{"formula": "orthorhombic TaGe2 (tantalum digermanide)", "sg": "No. 69", "lab value": "TaGe2 (P6222): volume = 15.79 Å³/atom (diffraction)", "xc": "PBEsol", "volume per atom [A^3/atom]": 15.9}
{"formula": "MgC2 (magnesium dicarbide)", "case": "(110) thin film, ≈14-Å-thick layer", "xc": "LDA", "VBM depth below vacuum [eV]": 6.57}
{"formula": "tetragonal HfIrRhSn", "sg": "No. 119", "case": "point defect Zr_{Hf}, 1 in every 8 substituted", "xc": "HSE06", "remark": "doubtful", "electronic density of states near the Fermi level (within about 0.4 eV) [states/eV per atom]": 0.138}
{"formula": "monoclinic In5Ga2P3As4", "sg": "No. 8", "case": "point defect V_{In}^{0} (site 2 of 5), relative to the pure elements, supercell of 42 atoms", "xc": "HSE06", "remark": "doubtful: it includes the strain energy of another functional's geometry", "formation energy [eV]": 4.20}
{"formula": "LaNiO6I", "sg": "P312", "case": "(11-20) surface, 5.2 Å film", "xc": "r2SCAN", "surface energy [J/m²]": 1.07}
{"formula": "monoclinic AgRh3Ni4Pt", "sg": "No. 8", "xc": "PET-OMat-S (machine-learned potential)", "transverse acoustic velocity vT in polycrystalline form [km/s]": 2.507, "elastic Debye temperature θD [K]": 352.5}
{"formula": "hexagonal Zr3Co2PtAl3", "sg": "No. 189", "case": "point defect Ru_{Co}, 1 in every 6 substituted", "xc": "PBEsol", "electronic density of states near the Fermi level (within about 0.4 eV) [states/eV per atom]": 0.606}
{"formula": "hexagonal FeGe", "sg": "P6/mmm", "case": "(10-11) surface, 4.8 Å film", "lab value": "bulk FeGe (hexagonal kagome (CoSn type), P6/mmm): band gap = 0 eV (metallic, no gap)", "xc": "PBEsol", "computed bandgap [eV]": 0.00}
{"formula": "orthorhombic Ni5AuSn2", "sg": "No. 40", "xc": "vdW-DF2", "electronic density of states near the Fermi level (within about 0.4 eV) [states/eV per atom]": 0.653}
{"formula": "niobium gallium carbide MAX phase", "sg": "No. 194", "xc": "PBEsol", "electronic density of states near the Fermi level (within about 0.4 eV) [states/eV per atom]": 0.406}
{"formula": "NbSn2S6", "sg": "R-3", "xc": "LDA", "electronic density of states near the Fermi level (within about 0.2 eV) [states/eV per atom]": 0.271}
{"formula": "Ti3Cu4", "sg": "I4/mmm", "case": "Mg substituting for Ti (10-fold site), 1 in 15", "xc": "SevenNet-0 (machine-learned potential)", "substitutional energy [eV]": 0.17}
{"formula": "rhombohedral Y8Ge3PS4", "sg": "No. 166", "case": "point defect S_{Ge}^{0}, relative to the pure elements, supercell of 32 atoms", "xc": "r2SCAN", "formation energy [eV]": -2.65}
{"formula": "tetragonal SrAu2Al2", "sg": "No. 139", "xc": "PBEsol", "electronic density of states near the Fermi level (within about 0.2 eV) [states/eV per atom]": 0.501}
{"formula": "In3NPSb", "sg": "Cm", "xc": "OFR2", "electronic density of states near the Fermi level (within about 0.4 eV) [states/eV per atom]": 0.136}
{"formula": "tetragonal SrMgIn2Al", "sg": "No. 119", "case": "point defect Cd_{Mg}, 1 in every 5 substituted", "xc": "PBEsol", "electronic density of states near the Fermi level (within about 0.4 eV) [states/eV per atom]": 0.276}